Simulation summary

Task: estimate the r2SCAN meta-GGA result for monoclinic In2SnBi2 (C2/m, no. 12).
Answer: E_f 0.12 eV/atom

Task: estimate the rVV10 result for trigonal Zr2PtS2Se4 (P3m1, no. 156).
Answer: mean atomic volume 23.7 Å3/atom

Task: estimate the DFT (PBEsol) result for MgCuP (F-43m) (remark: doubtful).
Answer: effective mass of electrons 0.10 m0

Q: What does DFT (PBEsol) give for monoclinic MgCdZnTe3 (Cm, no. 8)?
A: The S-wave velocity of the polycrystalline material is 1.738 km s⁻¹ and the elastic Debye temperature θD is 183.5 K.

Q: What does r2SCAN+D3(BJ) give for epsilon-InSe (P-6m2) (-2% uniaxial strain along [0001])?
A: The lowest ω_opt(Γ) (< 0 if imaginary) is 21.07 cm-1.

Q: What does evGW@r2SCAN give for rhombohedral InGa3P3As (R3m, no. 160) (-0.5% biaxial strain parallel to (0001))?
A: The calculated energy band gap is 1.41 eV.

Q: What does r2SCAN meta-GGA give for tetragonal BaMgIn3 (I-4m2, no. 119)?
A: The average DOS within approximately ±0.2 eV of the Fermi level is 0.310 states/eV per atom.

Task: estimate the r2SCAN+SOC result for monoclinic ordered W0.5Mo0.5Si (P21/m, no. 11).
Answer: calculated energy band gap 0.00 eV

Q: What does DFT-LDA give for orthorhombic In3BP4 (Amm2, no. 38) (remark: doubtful: the gap is so narrow that the bands may be crossed or inverted)?
A: The calculated minimum direct band gap is 0.065 eV.

Q: What does DFT (PBEsol) give for monoclinic Al3PAsSb (Cm, no. 8) (+6.75% shear deformation between [010] and [001])?
A: The lowest ω_opt(Γ) (< 0 if imaginary) is 45.88 cm-1.

Task: estimate the DFT-LDA result for monoclinic MgAgGaTe3 (Cm, no. 8).
Answer: mean atomic volume 30.7 Å3/atom

Q: What does DFT (PBEsol) give for rhombohedral Co3PdGeSi3 (R3, no. 146)?
A: The E_f is -0.51 eV/atom.

Q: What does BEEF-vdW give for trigonal Sc3TiSn2N2 (P3m1, no. 156)?
A: The mean atomic volume is 16.5 Å3/atom.

Task: estimate the GFN1-xTB (tight binding) result for MgTi2O4 (Fd-3m) (-1% uniaxial strain along [001]).
Answer: average DOS within approximately ±0.4 eV of the Fermi level 1.101 states/eV per atom, strain energy 0.076 meV/atom and longitudinal stress in uniaxial tension (+) or compression (−) -0.298 GPa

Task: estimate the r2SCAN meta-GGA result for tetragonal FeRh2Sn (I4/mmm, no. 139).
Answer: magnetic moment per atom 1.03 μB per atom
In the lab, it shows a saturation moment per atom of 0.925 μB.

Q: What does HSE06 hybrid DFT give for rhombohedral YVN2 (R-3m, no. 166)?
A: The elastic Debye temperature θD is 723.1 K.